We ran r2SCAN on Sr2MgPt4Al3 in P-4m2 and found that its volume per atom is 20.1 A^3/atom.
When Rh4GeSb3 in Pm is calculated with r2SCAN, the volume per atom is 17.8 A^3/atom.
We ran r²SCAN+U on Tl3PuCl6 in P21/c and found that its volume per atom is 33.0 A^3/atom.
We ran r2SCAN on Sc2Pt4GaAl in Amm2, #38 and found that its volume per atom is 16.5 A^3/atom.
We ran r2SCAN on Rb2Eu(CO3)2 in R-3m and found that its volume per atom is 15.8 A^3/atom.
When C7H5BrO2 in P21/c, #14 is calculated with r²SCAN+rVV10, the volume per atom is 10.5 A^3/atom.
When HfPd2Au in P4/mmm, #123 is calculated with r2SCAN, the volume per atom is 16.9 A^3/atom.
We ran r2SCAN on Co3Ir in Pm-3m, #221 and found that its volume per atom is 12.1 A^3/atom.
When K2AgPbBr5 in Cmc21 is calculated with r²SCAN+rVV10, the volume per atom is 31.6 A^3/atom.
We ran r²SCAN+rVV10 on BaMg2Bi2 in I4/mmm, #139 and found that its volume per atom is 32.0 A^3/atom. Experimentally, BaMg2Bi2 (P-3m1) has a volume of 33.63 Å³/atom (diffraction).
When La2MgAg4Zn3 in P-4m2, #115 is calculated with r2SCAN, the volume per atom is 21.6 A^3/atom.
When Ga2I3 in P21/c, #14 is calculated with r²SCAN+rVV10, the volume per atom is 36.7 A^3/atom. As measured, it has a volume of 37.40 Å³/atom (diffraction).
We ran r²SCAN+rVV10 on Cs3Ca2SnCl9 in P-3m1, #164 and found that its volume per atom is 32.0 A^3/atom.
When MoFe14Ge in Cmmm is calculated with r2SCAN, the volume per atom is 12.1 A^3/atom.
When Zr2Ni2Si3 in Cmcm, #63 is calculated with r2SCAN, the volume per atom is 14.7 A^3/atom.
When C14H10O4S2 in C2/c, #15 is calculated with r²SCAN+rVV10, the volume per atom is 10.3 A^3/atom.
We ran r2SCAN on Mg5Ag3 in I4/mmm and found that its volume per atom is 18.9 A^3/atom.
When Nd3Ir in Pnma, #62 is calculated with r2SCAN, the volume per atom is 29.9 A^3/atom.
We ran r²SCAN+rVV10 on Ba2NpTiS6 in Fm-3m, #225 and found that its volume per atom is 25.1 A^3/atom.
We ran r²SCAN+rVV10 on Cs3Dy2YS6 in C2/m, #12 and found that its volume per atom is 28.6 A^3/atom.
When Ba4Sr in I4/m, #87 is calculated with r2SCAN, the volume per atom is 65.1 A^3/atom.
When Na2NpTiO6 in P4mm is calculated with r2SCAN, the volume per atom is 13.2 A^3/atom.
When Y3Fe7B2 in P63/mmc is calculated with r2SCAN, the volume per atom is 14.1 A^3/atom.
We ran r²SCAN+rVV10 on Y2GeTe4 in C2/m, #12 and found that its volume per atom is 32.6 A^3/atom.
We ran r²SCAN+U on Mg3Mn3(AsO4)4 in P21/c, #14 and found that its volume per atom is 12.8 A^3/atom.
When SrNb5O13 in Pbcm, #57 is calculated with r2SCAN, the volume per atom is 13.1 A^3/atom.
We ran r2SCAN on CuAl5 in P4/mmm, #123 and found that its volume per atom is 15.0 A^3/atom.
When Sc6AuBi2 in P-62m, #189 is calculated with r2SCAN, the volume per atom is 23.9 A^3/atom.
We ran r²SCAN+rVV10 on Ba3Ce2ThAs6 in C2/m, #12 and found that its volume per atom is 31.0 A^3/atom.
We ran r2SCAN on La2Ni9Si in Cmmm, #65 and found that its volume per atom is 14.0 A^3/atom.
We ran r2SCAN on CaIrN in P42/mmc and found that its volume per atom is 16.6 A^3/atom.
When Sc2SbSe in R-3m, #166 is calculated with r2SCAN, the volume per atom is 22.8 A^3/atom.